Computed values

Crystal	Symmetry	Case	Method	Calculated Eg [eV]	lab value
CdZn₃Ga₄Sb₄Te₄	Pm	-	DD-r2SCANH with spin-orbit coupling	1.07	-
Cs₆Ta₅NbBrF₃₅	P1	-	DFT-HSE06	4.56	-
clausthalite (lead selenide)	-	-	DFT-HSE06	0.78	band gap = 0.27 eV (approximate)
AgZnAsO₄	P6₃	-	DFT-HSE06	2.78	-
Cs6K6Ge8Ta6Si4O45	P1	-	DFT-HSE06	4.75	-
KAgV₂O₆	C2/c	-	DFT-HSE06	3.46	-
Zn15GeTe16	I-43m	-	r2SCAN+rVV10	1.17	-
Ag₂HgGeSe₂S₂	P1	without spin polarization	DFT-r2SCAN	0.67	-
RuC16S7F48	Cm	-	DFT-HSE06	3.00	-
Si₁₀C₁₀F	P3̄m1	-	DFT-HSE06	2.23	-
Li₂Ag₈Pb₅Mg₅S₂₀	I4̄	-	DFT-r2SCAN	0.00	-
BaOsF6	R-3	-	DFT-HSE06	2.22	-
CsIr4Ga4	P4/mmm	-	DFT-PBEsol	0.00	-
CoBeB	Pnma	-	DFT-r2SCAN	0.00	-
Ag₁₆Mg₇PdSi₈Se₃₂	Cm	-	HSEsol	0.91	-
Al₂Nb₆O₁₁	P3̄m1	-	DFT-HSE06	1.74	-
tin disulfide (SnS₂)	R3̄m	-	G0W0 with spin-orbit coupling	2.48	SnS2 (2H, P-3m1): band gap = 2.2 eV (indirect)
c-indium(III) oxide	-	start: HSE06	GW (G₀W₀@HSE06)	3.38	band gap = 2.8 eV (cubic, direct)
Sn₆Ge₁₆IrSbO₄₈	P1	-	r2SCANh	1.77	-
Sr₃SiO	P6₃cm	start: r²SCAN	GW (G₀W₀@r2SCAN)	1.68	Sr3SiO (Pnma): band gap = 0.84 eV (powder, diffuse reflectance)
MgB7	Cmmm	-	DFT-HSE06	0.73	MgB7 (Imma): band gap = 1.9 eV (single crystal, UV-vis spectroscopy)
Pb₂Bi₂Cu₂O₄TeSe	Pmma	-	DFT-HSE06	0.65	-
vanadium(V) oxide (V₂O₅)	I4̄	-	r2SCAN+U	1.06	V2O5 (Pmmn): band gap = 2.06 eV (powder, diffuse reflectance)
thorium titanate (ThTi₂O₆)	P3̄1m	-	an optimally tuned hybrid with spin-orbit coupling	5.19	-